Relaxed structures from a DFT study of interstitial Ag in HfSiO4 (I41/amd)

They can include metastable forms and reference structures, such as a clean host or a free molecule. Learned potentials proposed many of the starting structures, and made any amorphous part.

A periodic cell (AgHf16O64Si16, charge -2, net moment 1 μB), relaxed in HSE06 with forces of up to 0.19 eV/Å left:
97
Lattice="6.5812 -6.5812 5.9708 6.5812 6.5812 5.9708 -6.5812 -6.5812 5.9708" pbc="T T T"
Ag 1.429 0.186 1.332
O 1.154 -2.072 2.669
O -1.232 -1.648 2.665
Si 0.006 -1.725 3.729
Hf 3.261 1.691 3.732
O 3.212 -2.777 4.1
O 3.236 -0.374 4.147
O 0.075 -0.468 4.762
O -0.031 -2.879 4.874
Si 3.281 -1.606 5.208
Hf 0.168 -4.944 5.272
O 4.466 -4.482 5.361
O -4.331 -4.784 5.607
O -1.917 -4.841 5.606
O 4.508 1.645 5.641
O 2.228 -5.023 5.692
O 2.096 1.667 5.651
O 2.098 -1.659 6.323
O 4.515 -1.6 6.264
Si 3.62 -5.01 6.73
Si -3.099 -4.793 6.683
Hf 6.601 -1.655 6.714
Hf 0.02 -1.639 6.717
Si 3.304 1.644 6.728
Hf 6.476 4.792 6.725
O 5.244 -5.679 7.037
O 6.629 0.4 7.137
O 6.559 2.774 7.093
O 0.033 -6.143 7.165
O 0.073 -3.71 7.174
O 6.572 -3.632 7.176
O -2.994 -6.021 7.758
O 3.423 -3.749 7.794
O -3.207 -3.633 7.801
O 3.31 0.419 7.789
O 3.295 2.858 7.8
O 3.077 -6.157 7.862
Si 6.424 -4.991 8.128
Hf -3.309 -8.257 8.207
Hf 3.261 -8.186 8.232
Si 0.021 -4.927 8.236
Hf 3.317 -1.68 8.197
Si 6.605 1.601 8.22
O -1.195 -8.21 8.637
O 1.217 -8.248 8.631
O -1.188 -1.606 8.622
O 5.381 -1.602 8.628
O 1.236 -1.628 8.675
O 7.816 -1.613 8.667
O -1.196 -4.904 9.309
O 1.208 -4.894 9.331
O 7.751 -4.754 9.337
O 5.387 1.632 9.257
O 7.81 1.617 9.307
O 5.373 -4.929 9.396
Si 0.01 -8.228 9.704
Hf 3.293 -4.946 9.69
Si 0.001 -1.612 9.729
Si 6.583 -1.629 9.717
Hf 3.329 1.662 9.703
Hf 9.899 1.712 9.684
O 3.325 -9.409 10.106
O 3.345 -2.864 10.075
O 9.878 -2.828 10.129
O 3.304 -0.427 10.146
O 9.923 -0.404 10.14
O 3.288 -7.003 10.153
O 0.061 -9.421 10.784
O 0.02 -7.005 10.765
O -0.063 -2.861 10.768
O 6.539 -2.822 10.811
O -0.054 -0.432 10.845
O 6.581 -0.415 10.795
Si 3.309 -8.222 11.209
Hf 0.004 -4.954 11.181
Hf 6.604 -4.924 11.159
Si 3.304 -1.68 11.174
Si 9.833 -1.623 11.201
Hf -0.082 -11.48 11.281
O 4.518 -4.95 11.636
O 2.083 -4.928 11.605
O 2.059 -1.832 12.186
O 2.099 -8.225 12.286
O 4.53 -8.203 12.272
O 4.497 -1.652 12.267
O 11.019 -1.677 12.302
O 8.615 -1.642 12.257
Si 3.295 -4.946 12.681
Hf 6.558 -1.649 12.707
O 6.659 -6.16 13.072
O 6.616 -3.726 13.11
O 3.269 -6.166 13.741
O 3.293 -3.752 13.762
Hf 3.305 -8.18 14.202
Si 6.632 -4.958 14.172
O 5.378 -5.011 15.171
O 7.825 -4.961 15.267

A periodic cell (AgHf16O64Si16, charge -4, net moment 1 μB), relaxed in HSE06 with forces of up to 0.19 eV/Å left:
97
Lattice="6.5812 -6.5812 5.9708 6.5812 6.5812 5.9708 -6.5812 -6.5812 5.9708" pbc="T T T"
O -1.201 -1.669 2.666
O 1.23 -1.662 2.7
Si 0 -1.655 3.745
Hf 3.288 1.707 3.662
O 3.305 -0.433 4.139
O 3.337 -2.861 4.174
O 0.001 -2.875 4.812
O -0.039 -0.456 4.822
Si 3.278 -1.617 5.227
Hf 0.093 -4.935 5.251
O -4.373 -5.327 5.418
O 4.456 -5.349 5.382
O -1.982 -4.963 5.584
O 2.082 1.664 5.621
O 4.525 1.691 5.622
O 2.206 -4.822 5.698
Si -3.079 -5.994 6.239
O 2.031 -1.616 6.259
O 4.454 -1.595 6.332
Si 3.608 -4.806 6.725
Hf -0.021 -1.643 6.729
Si 3.301 1.715 6.667
Hf 6.631 4.965 6.737
Hf 6.485 -1.952 6.877
O 5.314 -4.029 6.953
O 0.016 -6.152 7.15
O 6.58 0.391 7.111
O 6.589 -6.129 7.166
O 0.019 -3.721 7.151
O 6.617 2.848 7.15
O 3.279 0.496 7.718
O 3.305 2.939 7.744
O 3.465 -6.054 7.809
O -3.245 -6.167 7.854
O 3.109 -3.675 7.862
O -3.027 -3.605 8.023
Si 6.511 -4.682 8.107
Hf -3.269 -8.287 8.244
Hf 3.309 -8.118 8.221
Si 0.021 -4.936 8.228
Hf 3.262 -1.635 8.212
Si 6.594 1.597 8.183
O -1.195 -8.235 8.622
O 1.185 -1.658 8.604
O 1.227 -8.245 8.662
O -1.211 -1.583 8.662
O 5.334 -1.633 8.699
O 7.803 -1.491 8.678
O 5.381 1.65 9.243
O -1.175 -4.957 9.307
O 7.752 -5.016 9.323
O 1.237 -4.946 9.296
O 7.786 1.598 9.31
O 5.382 -4.852 9.351
Hf 3.311 1.663 9.593
Si -0.004 -8.222 9.73
Hf 3.312 -4.809 9.722
Si 0.011 -1.67 9.717
Si 6.591 -1.638 9.723
Hf 9.866 1.598 9.692
O 3.295 -0.45 9.886
O 3.276 -9.405 10.135
O 3.325 -6.967 10.107
O 9.788 -0.47 10.085
O 3.295 -2.764 10.177
O 9.824 -2.854 10.267
O -0.009 -6.962 10.694
O -0.108 -9.455 10.765
O -0.01 -2.886 10.774
O 6.693 -2.843 10.791
O 0.064 -0.471 10.793
O 6.533 -0.438 10.826
Hf 6.614 -4.938 11.132
Hf -0.078 -11.559 11.208
Si 3.29 -8.171 11.199
Hf 0.01 -4.991 11.207
Si 9.87 -1.595 11.246
Si 3.386 -1.456 11.281
O 2.1 -4.92 11.615
O 4.531 -4.913 11.646
O 4.513 -8.2 12.263
O 2.07 -8.089 12.256
O 4.594 -2.027 12.316
O 2.076 -1.779 12.315
O 11.11 -1.587 12.283
O 8.678 -1.514 12.337
Si 3.306 -4.922 12.694
Hf 6.581 -1.684 12.715
Ag 1.8 -10.386 12.862
O 6.606 -6.161 13.089
O 6.679 -3.73 13.075
O 3.319 -6.139 13.757
O 3.231 -3.749 13.811
Si 6.606 -4.933 14.145
Hf 3.291 -8.236 14.243
O 5.358 -4.905 15.156
O 7.804 -4.895 15.214

A periodic cell (AgHf16O64Si16, charge -5, net moment 2 μB), relaxed in HSE06:
97
Lattice="6.5812 -6.5812 5.9708 6.5812 6.5812 5.9708 -6.5812 -6.5812 5.9708" pbc="T T T"
Ag 1.645 0.308 1.492
O 1.224 -2.004 2.714
O -1.202 -1.648 2.659
Hf 3.224 1.659 3.566
Si 0.029 -1.691 3.729
O 3.263 -2.784 4.098
O 3.336 -0.388 4.127
O 0.061 -0.46 4.784
O -0.031 -2.869 4.863
Si 3.298 -1.609 5.198
Hf 0.126 -4.954 5.298
O 4.523 -4.544 5.337
O -1.989 -4.956 5.522
O -4.335 -4.581 5.496
O 2.109 1.615 5.626
O 2.253 -4.996 5.669
O 4.591 1.576 5.859
O 2.086 -1.676 6.287
O 4.499 -1.606 6.291
Si -3.129 -5.026 6.741
Si 3.654 -5.032 6.695
Hf -0.004 -1.682 6.721
Hf 6.59 -1.657 6.714
Si 3.275 1.61 6.742
Hf 6.556 4.91 6.744
O 5.288 -5.737 7.033
O 0.2 -6.177 7.103
O 6.636 2.825 7.132
O -0.12 -3.767 7.161
O 6.502 -3.629 7.209
O 6.685 0.394 7.172
O -3.211 -3.629 7.716
O 3.091 -6.177 7.822
O 3.411 -3.767 7.764
O 3.209 0.389 7.817
O 3.221 2.845 7.805
O -1.996 -5.737 7.892
Hf -3.265 -8.254 8.181
Hf 3.291 -8.208 8.207
Si -0.363 -5.032 8.23
Si 6.42 -5.026 8.184
Hf 3.295 -1.682 8.203
Si 6.612 1.626 8.218
O -1.163 -8.279 8.618
O 1.205 -1.676 8.637
O -1.208 -1.606 8.634
O 5.352 -1.584 8.635
O 7.788 -1.643 8.65
O 1.243 -8.258 8.651
O 5.362 1.638 9.215
O 1.038 -4.995 9.255
O 7.792 1.643 9.339
O 5.28 -4.955 9.403
O 7.626 -4.581 9.429
Hf 3.164 -4.955 9.628
O -1.231 -4.542 9.587
Si 0.027 -8.235 9.714
Si -0.007 -1.608 9.727
Si 6.563 -1.634 9.707
Hf 3.298 1.674 9.731
Hf 9.896 1.693 9.688
O 3.407 -9.365 10.058
O 3.272 -6.989 10.137
O 3.322 -2.869 10.062
O 9.82 -2.834 10.092
O 3.23 -0.46 10.141
O 9.912 -0.42 10.136
O 0.053 -9.415 10.804
O -0.04 -7 10.759
O 0.028 -2.784 10.827
O 6.466 -2.784 10.838
O -0.046 -0.388 10.797
O 6.601 -0.408 10.759
Si 3.309 -8.215 11.189
Hf -0.023 -4.889 11.207
Hf 6.574 -4.907 11.166
Si 3.262 -1.69 11.195
Si 9.846 -1.654 11.182
Hf 0.068 -11.503 11.359
O 2.08 -4.939 11.557
O 4.51 -4.944 11.681
O 2.084 -8.223 12.245
O 2.067 -2.003 12.211
O 8.63 -1.677 12.245
O 4.521 -8.165 12.26
O 11.035 -1.697 12.278
O 4.493 -1.648 12.266
Si 3.261 -4.956 12.677
Hf 6.581 -1.626 12.69
O 6.664 -6.193 13.079
O 6.653 -3.736 13.09
O 3.186 -6.188 13.724
O 3.236 -3.756 13.763
Hf 3.282 -8.238 14.18
Si 6.597 -4.971 14.154
O 5.28 -5.004 15.034
O 7.763 -4.966 15.269

A periodic cell (AgHf16O64Si16, charge +2, net moment 1 μB), relaxed in DD-RSH-CAM with forces of up to 0.20 eV/Å left:
97
Lattice="6.5812 -6.5812 5.9708 6.5812 6.5812 5.9708 -6.5812 -6.5812 5.9708" pbc="T T T"
Ag 1.644 0.234 1.519
O -1.209 -1.717 2.654
O 1.207 -1.698 2.658
Si -0.012 -1.665 3.741
Hf 3.36 1.688 3.788
O 3.278 -0.447 4.097
O 3.324 -2.861 4.162
O 0.022 -2.853 4.822
O -0.018 -0.425 4.775
Hf 0.046 -4.937 5.211
Si 3.286 -1.626 5.221
O 2.091 -4.945 5.645
O 4.479 -4.933 5.63
O -2.01 -4.815 5.561
O 2.086 1.635 5.609
O 4.488 1.641 5.646
O -4.445 -4.925 5.741
O 2.081 -1.632 6.292
O 4.493 -1.611 6.29
Si 3.285 -4.936 6.729
Si -3.109 -4.799 6.682
Hf 0.001 -1.652 6.73
Hf 6.578 -1.625 6.719
Si 3.269 1.64 6.716
Hf 6.448 4.778 6.685
O -0.015 -6.139 7.136
O 0.003 -3.727 7.15
O 6.497 -3.703 7.104
O 6.593 0.422 7.125
O 6.575 2.801 7.117
O 6.255 -6.102 7.214
O -2.965 -6.099 7.727
O 3.302 -6.138 7.804
O -3.214 -3.703 7.83
O 3.286 -3.725 7.79
O 3.271 0.442 7.796
O 3.269 2.845 7.788
Hf 3.273 -8.222 8.229
Si 0.003 -4.936 8.21
Si 6.387 -4.796 8.25
Hf 3.286 -1.649 8.211
Si 6.587 1.606 8.21
Hf -3.163 -8.386 8.255
O -1.168 -8.262 8.636
O 1.219 -8.215 8.626
O 5.369 -1.658 8.635
O 7.78 -1.656 8.628
O -1.207 -1.615 8.648
O 1.206 -1.63 8.646
O 7.735 -4.928 9.178
O -1.19 -4.931 9.311
O 1.196 -4.947 9.295
O 5.38 1.626 9.258
O 7.792 1.639 9.281
O 5.297 -4.812 9.38
Si 0.037 -8.23 9.708
Hf 3.24 -4.933 9.728
Si 6.578 -1.652 9.707
Si 0 -1.627 9.717
Hf 3.314 1.647 9.665
Hf 9.861 1.611 9.727
O 3.265 -9.436 10.122
O 3.295 -7.024 10.127
O 9.849 -2.854 10.137
O 3.254 -2.849 10.126
O 9.86 -0.445 10.135
O 3.31 -0.422 10.159
O 0.02 -9.435 10.772
O 0.007 -7.027 10.775
O -0.031 -2.86 10.778
O 6.607 -2.86 10.784
O 0.006 -0.447 10.839
O 6.571 -0.446 10.781
Hf -0.067 -11.478 11.149
Si 3.29 -8.23 11.201
Hf 0.007 -4.968 11.185
Hf 6.552 -4.937 11.245
Si 3.298 -1.655 11.199
Si 9.832 -1.649 11.2
O 2.075 -4.943 11.63
O 4.487 -4.958 11.652
O 2.087 -8.236 12.28
O 4.498 -8.235 12.275
O 2.077 -1.662 12.286
O 4.495 -1.719 12.286
O 11.037 -1.681 12.272
O 8.648 -1.633 12.282
Si 3.28 -4.976 12.701
Hf 6.596 -1.642 12.676
O 6.594 -6.14 13.11
O 6.597 -3.737 13.119
O 3.274 -6.16 13.784
O 3.291 -3.779 13.79
Hf 3.289 -8.207 14.192
Si 6.596 -4.943 14.191
O 5.379 -4.94 15.262
O 7.781 -4.946 15.296

A periodic cell (AgHf16O64Si16, net moment 1 μB), relaxed in DD-RSH-CAM with forces of up to 0.14 eV/Å left:
97
Lattice="6.5812 -6.5812 5.9708 6.5812 6.5812 5.9708 -6.5812 -6.5812 5.9708" pbc="T T T"
O -1.183 -1.657 2.635
O 1.223 -1.649 2.655
Si 0.013 -1.639 3.721
Hf 3.357 1.624 3.727
O 3.3 -2.855 4.154
O 3.293 -0.442 4.156
O 0 -2.84 4.801
O 0.024 -0.433 4.798
Hf 0.055 -4.925 5.209
Si 3.275 -1.643 5.221
O -1.992 -5.059 5.559
O 4.49 -4.963 5.588
O 2.104 -4.917 5.63
O 2.101 1.66 5.62
O 4.508 1.679 5.636
O -4.385 -5.1 5.655
O 2.074 -1.653 6.29
O 4.468 -1.631 6.3
Si -3.097 -5.127 6.698
Si 3.312 -4.93 6.696
Hf 0.008 -1.643 6.708
Hf 6.513 -1.498 6.702
Si 3.298 1.663 6.707
Hf 6.603 4.931 6.697
O 6.588 -6.171 7.117
O 0.016 -6.141 7.146
O 6.26 -3.804 7.14
O 0.029 -3.732 7.128
O 6.569 0.522 7.101
O 6.623 2.89 7.119
O 3.317 -6.14 7.746
O -3.22 -6.271 7.795
O -2.869 -3.948 7.803
O 3.32 -3.731 7.774
O 3.297 0.454 7.777
O 3.294 2.859 7.795
Hf -3.275 -8.275 8.218
Hf 3.312 -8.214 8.188
Si 6.519 -4.992 8.212
Si 0.032 -4.933 8.208
Hf 3.301 -1.642 8.202
Si 6.602 1.7 8.198
O -1.185 -8.273 8.618
O 1.227 -8.201 8.638
O -1.155 -1.639 8.609
O 1.239 -1.644 8.62
O 5.374 -1.585 8.627
O 7.779 -1.42 8.648
O 7.797 -4.919 9.215
O -1.136 -4.967 9.326
O 5.378 -5.005 9.332
O 1.246 -4.932 9.269
O 5.394 1.688 9.251
O 7.804 1.67 9.274
Si 0.012 -8.232 9.702
Hf 3.307 -4.923 9.683
Si 0.036 -1.646 9.687
Si 6.587 -1.585 9.7
Hf 3.322 1.643 9.684
Hf 9.886 1.651 9.694
O 3.416 -6.992 10.02
O 3.321 -2.851 10.099
O 9.869 -2.843 10.071
O 3.305 -0.451 10.094
O 9.896 -0.42 10.141
O 3.268 -9.409 10.166
O -0.079 -7.004 10.75
O 6.601 -2.832 10.736
O 0.035 -9.432 10.79
O 0.026 -2.848 10.756
O 0.011 -0.44 10.756
O 6.574 -0.418 10.812
Hf -0.043 -11.55 11.165
Si 3.308 -8.121 11.161
Hf 0.028 -4.919 11.175
Hf 6.602 -4.922 11.186
Si 3.31 -1.652 11.179
Si 9.88 -1.659 11.177
O 2.114 -4.907 11.59
O 4.523 -4.923 11.62
O 2.077 -7.745 12.115
O 2.1 -1.663 12.246
O 11.091 -1.672 12.247
O 4.496 -8.19 12.262
O 4.516 -1.664 12.251
O 8.678 -1.656 12.256
Si 3.309 -4.915 12.672
Hf 6.594 -1.636 12.683
Ag 1.793 -9.87 12.969
O 6.613 -6.133 13.1
O 6.62 -3.725 13.093
O 3.341 -6.078 13.79
O 3.296 -3.72 13.752
Hf 3.366 -8.107 14.188
Si 6.616 -4.927 14.17
O 5.404 -4.922 15.244
O 7.804 -4.927 15.27

A periodic cell (AgHf16O64Si16, charge -2, net moment 1 μB), relaxed in DD-RSH-CAM with forces of up to 0.24 eV/Å left:
97
Lattice="6.5812 -6.5812 5.9708 6.5812 6.5812 5.9708 -6.5812 -6.5812 5.9708" pbc="T T T"
Ag 1.408 0.184 1.333
O 1.138 -2.036 2.663
O -1.227 -1.654 2.666
Si -0.001 -1.725 3.731
Hf 3.266 1.69 3.739
O 3.215 -2.772 4.107
O 3.249 -0.377 4.16
O 0.063 -0.477 4.764
O -0.024 -2.874 4.871
Si 3.281 -1.606 5.21
Hf 0.167 -4.946 5.272
O 4.451 -4.512 5.351
O -4.312 -4.8 5.611
O -1.918 -4.839 5.609
O 4.503 1.646 5.645
O 2.234 -5.018 5.694
O 2.104 1.666 5.655
O 2.103 -1.653 6.321
O 4.507 -1.608 6.266
Si 3.619 -5.007 6.734
Si -3.091 -4.788 6.685
Hf 6.601 -1.656 6.716
Hf 0.02 -1.637 6.718
Si 3.304 1.644 6.728
Hf 6.475 4.768 6.713
O 5.24 -5.635 7.051
O 6.625 0.403 7.143
O 6.561 2.76 7.1
O 0.034 -6.133 7.163
O 0.069 -3.717 7.173
O 6.587 -3.639 7.172
O -3.002 -5.995 7.764
O 3.418 -3.753 7.793
O -3.204 -3.632 7.795
O 3.309 0.426 7.786
O 3.297 2.849 7.799
O 3.091 -6.152 7.864
Si 6.412 -4.975 8.135
Hf -3.293 -8.266 8.21
Hf 3.267 -8.189 8.229
Si 0.024 -4.926 8.234
Hf 3.316 -1.678 8.2
Si 6.598 1.595 8.223
O -1.168 -8.199 8.632
O 1.222 -8.245 8.637
O -1.183 -1.611 8.623
O 5.39 -1.609 8.632
O 1.226 -1.629 8.676
O 7.808 -1.614 8.666
O -1.182 -4.907 9.309
O 1.201 -4.902 9.328
O 7.741 -4.766 9.34
O 5.387 1.627 9.256
O 7.798 1.62 9.305
O 5.378 -4.91 9.403
Si 0.019 -8.226 9.703
Hf 3.293 -4.945 9.693
Si -0.003 -1.615 9.725
Si 6.586 -1.629 9.717
Hf 3.324 1.662 9.7
Hf 9.89 1.707 9.682
O 3.325 -9.403 10.111
O 3.338 -2.857 10.079
O 9.875 -2.825 10.131
O 3.309 -0.438 10.144
O 9.916 -0.415 10.138
O 3.292 -7.011 10.152
O 0.05 -9.416 10.779
O 0.024 -7.014 10.768
O -0.055 -2.857 10.764
O 6.55 -2.812 10.81
O -0.062 -0.441 10.836
O 6.589 -0.422 10.792
Si 3.309 -8.221 11.208
Hf 0.003 -4.954 11.183
Hf 6.605 -4.92 11.16
Si 3.306 -1.68 11.174
Si 9.838 -1.626 11.199
Hf -0.099 -11.48 11.267
O 2.088 -4.937 11.606
O 4.507 -4.949 11.64
O 2.065 -1.819 12.181
O 2.106 -8.224 12.281
O 4.522 -8.204 12.269
O 4.495 -1.654 12.261
O 11.019 -1.671 12.294
O 8.631 -1.64 12.257
Si 3.291 -4.955 12.681
Hf 6.568 -1.648 12.705
O 6.652 -6.15 13.075
O 6.616 -3.732 13.11
O 3.27 -6.165 13.74
O 3.275 -3.773 13.761
Hf 3.305 -8.18 14.204
Si 6.631 -4.955 14.17
O 5.386 -4.996 15.169
O 7.817 -4.956 15.262

A periodic cell (AgHf16O64Si16, charge -4, net moment 1 μB), relaxed in DD-RSH-CAM with forces of up to 0.21 eV/Å left:
97
Lattice="6.5812 -6.5812 5.9708 6.5812 6.5812 5.9708 -6.5812 -6.5812 5.9708" pbc="T T T"
O -1.193 -1.665 2.67
O 1.223 -1.663 2.7
Si 0.002 -1.654 3.745
Hf 3.291 1.717 3.657
O 3.304 -0.439 4.143
O 3.331 -2.849 4.172
O 0.005 -2.867 4.808
O -0.031 -0.463 4.818
Si 3.276 -1.618 5.228
Hf 0.091 -4.932 5.255
O -4.36 -5.322 5.407
O 4.448 -5.322 5.375
O -1.981 -4.985 5.578
O 2.09 1.668 5.621
O 4.516 1.69 5.62
O 2.217 -4.821 5.7
Si -3.086 -5.995 6.229
O 2.039 -1.615 6.259
O 4.442 -1.613 6.332
Si 3.611 -4.805 6.728
Hf -0.02 -1.643 6.726
Si 3.302 1.715 6.663
Hf 6.632 4.96 6.738
Hf 6.483 -1.972 6.885
O 5.316 -4.055 6.967
O 6.583 0.411 7.11
O 0.02 -6.142 7.153
O 6.587 -6.131 7.163
O 0.016 -3.728 7.151
O 6.616 2.844 7.15
O 3.281 0.505 7.713
O 3.305 2.926 7.742
O -3.243 -6.156 7.84
O 3.465 -6.047 7.806
O 3.123 -3.68 7.865
O -3.048 -3.596 8.043
Si 6.502 -4.704 8.108
Hf -3.27 -8.284 8.244
Hf 3.311 -8.119 8.229
Si 0.021 -4.933 8.228
Hf 3.263 -1.64 8.219
Si 6.596 1.602 8.181
O -1.188 -8.236 8.625
O 1.178 -1.66 8.605
O 1.217 -8.248 8.662
O -1.201 -1.583 8.663
O 5.344 -1.637 8.705
O 7.798 -1.507 8.687
O 5.389 1.652 9.235
O -1.168 -4.952 9.302
O 7.742 -5.006 9.324
O 1.232 -4.935 9.291
O 7.777 1.603 9.309
O 5.388 -4.859 9.352
Hf 3.311 1.655 9.593
Si -0.005 -8.22 9.73
Hf 3.31 -4.81 9.721
Si 0.012 -1.67 9.716
Si 6.591 -1.636 9.728
Hf 9.863 1.604 9.693
O 3.295 -0.462 9.878
O 3.283 -9.399 10.134
O 3.32 -6.977 10.111
O 9.795 -0.472 10.095
O 3.296 -2.76 10.183
O 9.828 -2.842 10.284
O -0.005 -6.958 10.676
O -0.108 -9.448 10.76
O -0.01 -2.876 10.773
O 6.683 -2.834 10.793
O 0.056 -0.48 10.79
O 6.546 -0.443 10.826
Hf 6.612 -4.937 11.126
Hf -0.082 -11.563 11.207
Si 3.296 -8.175 11.2
Hf 0.011 -4.993 11.204
Si 9.87 -1.59 11.254
Si 3.381 -1.456 11.279
O 2.109 -4.917 11.617
O 4.52 -4.913 11.648
O 4.514 -8.197 12.258
O 2.088 -8.107 12.257
O 4.587 -2.008 12.317
O 2.08 -1.778 12.314
O 11.1 -1.58 12.29
O 8.687 -1.519 12.343
Si 3.304 -4.919 12.696
Hf 6.58 -1.684 12.718
Ag 1.782 -10.393 12.861
O 6.606 -6.152 13.086
O 6.667 -3.739 13.076
O 3.314 -6.125 13.758
O 3.238 -3.752 13.808
Si 6.604 -4.935 14.142
Hf 3.292 -8.228 14.249
O 5.367 -4.912 15.154
O 7.798 -4.902 15.202

A periodic cell (AgHf16O64Si16, charge -5, net moment 2 μB), relaxed in DD-RSH-CAM with forces of up to 0.11 eV/Å left:
97
Lattice="6.5812 -6.5812 5.9708 6.5812 6.5812 5.9708 -6.5812 -6.5812 5.9708" pbc="T T T"
O 1.213 -2.001 2.72
O -1.195 -1.656 2.66
Hf 3.234 1.661 3.571
Si 0.024 -1.697 3.732
O 3.263 -2.783 4.107
O 3.339 -0.399 4.13
O 0.052 -0.472 4.783
O -0.027 -2.866 4.864
Si 3.298 -1.609 5.199
Hf 0.125 -4.956 5.298
O 4.509 -4.567 5.331
O -1.997 -4.94 5.521
O -4.322 -4.596 5.491
O 2.117 1.617 5.638
O 2.262 -5 5.671
O 4.586 1.584 5.86
O 2.093 -1.668 6.285
O 4.492 -1.612 6.289
Si -3.123 -5.012 6.742
Si 3.656 -5.028 6.7
Hf -0.003 -1.677 6.721
Hf 6.59 -1.657 6.714
Si 3.28 1.612 6.744
Hf 6.559 4.882 6.737
O 5.279 -5.689 7.047
O 0.185 -6.171 7.099
O 6.643 2.806 7.136
O -0.118 -3.772 7.161
O 6.515 -3.626 7.209
O 6.677 0.396 7.176
Ag -4.936 -6.281 7.462
O -3.224 -3.626 7.715
O 3.105 -6.171 7.826
O 3.408 -3.772 7.763
O 3.222 0.399 7.817
O 3.23 2.838 7.806
O -1.987 -5.689 7.879
Hf -3.268 -8.282 8.189
Hf 3.29 -8.207 8.208
Si -0.365 -5.027 8.225
Si 6.414 -5.01 8.183
Hf 3.294 -1.678 8.204
Si 6.61 1.618 8.222
O -1.156 -8.265 8.619
O 1.198 -1.669 8.64
O -1.201 -1.613 8.635
O 5.359 -1.591 8.639
O 1.234 -8.252 8.652
O 7.782 -1.637 8.652
O 5.37 1.639 9.216
O 1.029 -5 9.254
O 7.787 1.636 9.336
O 5.288 -4.939 9.404
O 7.614 -4.596 9.433
Hf 3.167 -4.956 9.627
O -1.218 -4.565 9.593
Si 0.026 -8.233 9.713
Si -0.007 -1.609 9.726
Si 6.565 -1.631 9.706
Hf 3.296 1.678 9.729
Hf 9.896 1.686 9.69
O 3.394 -9.355 10.062
O 3.274 -6.994 10.139
O 3.318 -2.865 10.061
O 9.825 -2.826 10.097
O 3.239 -0.472 10.141
O 9.907 -0.429 10.134
O 0.048 -9.407 10.799
O -0.035 -7.01 10.761
O 0.028 -2.783 10.819
O 6.478 -2.773 10.834
O -0.048 -0.399 10.795
O 6.598 -0.413 10.756
Si 3.308 -8.212 11.189
Hf -0.023 -4.895 11.206
Hf 6.576 -4.903 11.166
Si 3.267 -1.697 11.193
Si 9.846 -1.651 11.182
Hf 0.057 -11.503 11.354
O 2.086 -4.945 11.559
O 4.502 -4.943 11.679
O 2.09 -8.218 12.243
O 2.078 -2.001 12.205
O 8.638 -1.671 12.244
O 4.513 -8.172 12.256
O 4.486 -1.656 12.265
O 11.029 -1.683 12.276
Si 3.262 -4.964 12.673
Hf 6.582 -1.626 12.687
O 6.651 -6.182 13.078
O 6.643 -3.743 13.09
O 3.195 -6.185 13.719
O 3.228 -3.775 13.759
Hf 3.282 -8.237 14.183
Si 6.592 -4.969 14.151
O 5.285 -4.996 15.035
O 7.755 -4.964 15.258

A periodic cell (AgHf16O64Si16, net moment 1 μB), relaxed in HSE06 with forces of up to 0.26 eV/Å left:
97
Lattice="6.5812 -6.5812 5.9708 6.5812 6.5812 5.9708 -6.5812 -6.5812 5.9708" pbc="T T T"
O 1.214 -1.873 2.673
O -1.211 -1.709 2.654
Si 0.01 -1.705 3.726
Hf 3.355 1.664 3.725
O 3.28 -0.441 4.095
O 3.319 -2.874 4.165
O -0.006 -2.877 4.841
O 0.022 -0.453 4.764
Hf 0.057 -4.948 5.212
Si 3.298 -1.63 5.205
O 2.099 -4.954 5.631
O 4.5 -4.903 5.586
O -1.99 -4.82 5.555
O 2.098 1.631 5.616
O 4.513 1.608 5.634
O -4.398 -4.751 5.65
O 2.089 -1.635 6.286
O 4.517 -1.614 6.276
Si 3.316 -4.941 6.696
Si -3.1 -4.754 6.7
Hf 0.015 -1.655 6.714
Hf 6.601 -1.642 6.693
Si 3.298 1.627 6.708
Hf 6.513 4.799 6.702
Ag -4.785 -6.57 6.98
O 0.029 -6.148 7.128
O 6.24 -6.089 7.143
O 0.014 -3.725 7.144
O 6.594 -3.701 7.115
O 6.628 0.395 7.117
O 6.566 2.775 7.098
O 3.32 -3.722 7.748
O 3.322 -6.146 7.777
O -2.856 -5.953 7.803
O -3.224 -3.607 7.805
O 3.294 0.426 7.8
O 3.296 2.845 7.779
Hf -3.221 -8.33 8.217
Hf 3.3 -8.227 8.2
Si 0.03 -4.939 8.21
Si 6.522 -4.889 8.211
Hf 3.308 -1.656 8.187
Si 6.604 1.593 8.198
O -1.167 -8.237 8.61
O 1.243 -8.229 8.619
O 1.233 -1.675 8.638
O -1.194 -1.599 8.615
O 5.391 -1.633 8.603
O 7.81 -1.645 8.623
O 7.806 -4.957 9.218
O -1.146 -4.901 9.329
O 1.254 -4.936 9.271
O 5.376 -4.865 9.336
O 5.389 1.602 9.254
O 7.812 1.623 9.276
Si 0.034 -8.225 9.688
Hf 3.307 -4.947 9.681
Si 6.593 -1.653 9.692
Si 0.009 -1.642 9.701
Hf 3.32 1.648 9.686
Hf 9.89 1.642 9.698
O 3.421 -2.88 10.021
O 3.307 -9.426 10.089
O 3.323 -7.014 10.099
O 9.871 -2.855 10.126
O 9.88 -0.427 10.121
O 3.26 -0.453 10.168
O 0.011 -9.44 10.758
O 0.025 -7.017 10.759
O -0.087 -2.874 10.752
O 6.605 -2.865 10.771
O 0.034 -0.434 10.789
O 6.577 -0.445 10.772
Hf -0.034 -11.488 11.168
Si 3.31 -8.221 11.179
Hf 0.027 -4.953 11.173
Hf 6.607 -4.953 11.187
Si 3.301 -1.746 11.168
Si 9.854 -1.644 11.191
O 2.11 -4.962 11.589
O 4.532 -4.948 11.618
O 2.068 -2.15 12.125
O 2.094 -8.21 12.25
O 4.523 -8.209 12.253
O 4.5 -1.678 12.267
O 11.053 -1.657 12.272
O 8.646 -1.635 12.262
Si 3.312 -4.951 12.672
Hf 6.589 -1.645 12.681
O 6.621 -6.156 13.089
O 6.614 -3.731 13.098
O 3.295 -6.153 13.754
O 3.353 -3.782 13.795
Hf 3.306 -8.18 14.188
Si 6.618 -4.947 14.168
O 5.401 -4.952 15.245
O 7.81 -4.946 15.271
